Calculated properties

Bi3ScO6 (Ia-3, No. 206) (start: r²SCAN) was studied in G₀W₀@r2SCAN, where its minimum direct gap from r²SCAN-based G₀W₀ equals 3.52 eV and its difference between the direct and fundamental band gaps (G0W0 from r2SCAN) equals 0.00 eV.
Tl3HoS3 (P21/m, No. 11) was studied in G₀W₀@r2SCAN (remark: 4f levels left out), where its minimum direct gap from r²SCAN-based G₀W₀ equals 2.70 eV and its difference between the direct and fundamental band gaps (G0W0 from r2SCAN) equals 0.75 eV.
In2SiS3 (P-1, No. 2) was studied in G₀W₀@r2SCAN, where its minimum direct gap from r²SCAN-based G₀W₀ equals 2.96 eV and its difference between the direct and fundamental band gaps (G0W0 from r2SCAN) equals 0.18 eV.
Within G₀W₀@r2SCAN, Tl4SeI2 (Cmce, No. 64) (start: r²SCAN) is found to have a minimum direct gap from r²SCAN-based G₀W₀ of 1.63 eV and a difference between the direct and fundamental band gaps (G0W0 from r2SCAN) of 0.00 eV.
BeCdGe2As4 (I-4, No. 82) (start: r²SCAN) was studied in G₀W₀@r2SCAN, where its minimum direct gap from r²SCAN-based G₀W₀ equals 1.17 eV and its difference between the direct and fundamental band gaps (G0W0 from r2SCAN) equals 0.05 eV.
Within G₀W₀@r2SCAN, Li6ZnCl8 (Fm-3m, No. 225) (start: r²SCAN) is found to have a minimum direct gap from r²SCAN-based G₀W₀ of 7.57 eV and a difference between the direct and fundamental band gaps (G0W0 from r2SCAN) of 0.00 eV.
Ba8Bi4O17 (Cm, No. 8) was studied in G₀W₀@r2SCAN, where its minimum direct gap from r²SCAN-based G₀W₀ equals 2.32 eV and its difference between the direct and fundamental band gaps (G0W0 from r2SCAN) equals 0.00 eV.
Within G₀W₀@r2SCAN, RuSi2 (Cmce) (start: r²SCAN) is found to have a minimum direct gap from r²SCAN-based G₀W₀ of 1.01 eV and a difference between the direct and fundamental band gaps (G0W0 from r2SCAN) of 0.00 eV.
Within G₀W₀@r2SCAN, Sc2In4O9 (P-3c1, No. 165) is found to have a minimum direct gap from r²SCAN-based G₀W₀ of 4.49 eV and a difference between the direct and fundamental band gaps (G0W0 from r2SCAN) of 0.13 eV.
Cd3TeS2 (Fdd2, No. 43) was studied in G₀W₀@r2SCAN, where its minimum direct gap from r²SCAN-based G₀W₀ equals 1.86 eV and its difference between the direct and fundamental band gaps (G0W0 from r2SCAN) equals 0.00 eV.
As measured, Mg2Si (Fm-3m) has a smallest direct gap of 2.17 eV. Within G₀W₀@r2SCAN, Mg2Si (Fm-3m) (start: r²SCAN) is found to have a minimum direct gap from r²SCAN-based G₀W₀ of 2.71 eV and a difference between the direct and fundamental band gaps (G0W0 from r2SCAN) of 1.88 eV.
Experimentally, Zn3Ta2O8 (C2/c) has a band gap of 4.5 eV (powder, UV-Vis diffuse reflectance). Within G₀W₀@r2SCAN, Zn3Ta2O8 (C2/c, No. 15) (start: r²SCAN) is found to have a minimum direct gap from r²SCAN-based G₀W₀ of 5.87 eV and a difference between the direct and fundamental band gaps (G0W0 from r2SCAN) of 0.05 eV.
Within G₀W₀@r2SCAN, half-Heusler VRuSb (start: r²SCAN) is found to have a minimum direct gap from r²SCAN-based G₀W₀ of 1.33 eV and a difference between the direct and fundamental band gaps (G0W0 from r2SCAN) of 0.90 eV.
LiSr2Nb3O10 (I-4m2) was studied in G₀W₀@r2SCAN, where its minimum direct gap from r²SCAN-based G₀W₀ equals 3.90 eV and its difference between the direct and fundamental band gaps (G0W0 from r2SCAN) equals 0.50 eV.
Tl3S2 (P21/m, No. 11) (start: r²SCAN) was studied in G₀W₀@r2SCAN, where its minimum direct gap from r²SCAN-based G₀W₀ equals 1.45 eV and its difference between the direct and fundamental band gaps (G0W0 from r2SCAN) equals 0.13 eV.
Experiment gives Mg3N2 (Ia-3) a band gap of 2.8 eV (anti-bixbyite). Within G₀W₀@r2SCAN, cubic Mg3N2 is found to have a minimum direct gap from r²SCAN-based G₀W₀ of 3.29 eV and a difference between the direct and fundamental band gaps (G0W0 from r2SCAN) of 0.00 eV.
K2Sr3Br8 (C2/m, No. 12) was studied in G₀W₀@r2SCAN, where its minimum direct gap from r²SCAN-based G₀W₀ equals 7.52 eV and its difference between the direct and fundamental band gaps (G0W0 from r2SCAN) equals 0.03 eV.
Within G₀W₀@r2SCAN, InAlSb2 (P-4m2, No. 115) is found to have a minimum direct gap from r²SCAN-based G₀W₀ of 1.32 eV and a difference between the direct and fundamental band gaps (G0W0 from r2SCAN) of 0.00 eV.
Na2GeTe4 (P21/c, No. 14) (start: r²SCAN) was studied in G₀W₀@r2SCAN, where its minimum direct gap from r²SCAN-based G₀W₀ equals 1.72 eV and its difference between the direct and fundamental band gaps (G0W0 from r2SCAN) equals 0.09 eV.
Within G₀W₀@r2SCAN, Zn2Si2As3P (C2, No. 5) is found to have a minimum direct gap from r²SCAN-based G₀W₀ of 1.96 eV and a difference between the direct and fundamental band gaps (G0W0 from r2SCAN) of 0.00 eV.
As measured, GaSb (F-43m) has a band gap of 0.7 eV (cubic, 300 K). Within G₀W₀@r2SCAN, zinc-blende GaSb (F-43m, No. 216) is found to have a minimum direct gap from r²SCAN-based G₀W₀ of 0.92 eV and a difference between the direct and fundamental band gaps (G0W0 from r2SCAN) of 0.00 eV.
ScGaO3 (P63/mmc) was studied in G₀W₀@r2SCAN, where its minimum direct gap from r²SCAN-based G₀W₀ equals 5.41 eV and its difference between the direct and fundamental band gaps (G0W0 from r2SCAN) equals 0.14 eV.
Within G₀W₀@r2SCAN, Li2S2O7 (Pnma) is found to have a minimum direct gap from r²SCAN-based G₀W₀ of 10.02 eV and a difference between the direct and fundamental band gaps (G0W0 from r2SCAN) of 0.00 eV.
InSiS3 (P-31m, No. 162) was studied in G₀W₀@r2SCAN, where its minimum direct gap from r²SCAN-based G₀W₀ equals 3.52 eV and its difference between the direct and fundamental band gaps (G0W0 from r2SCAN) equals 0.51 eV.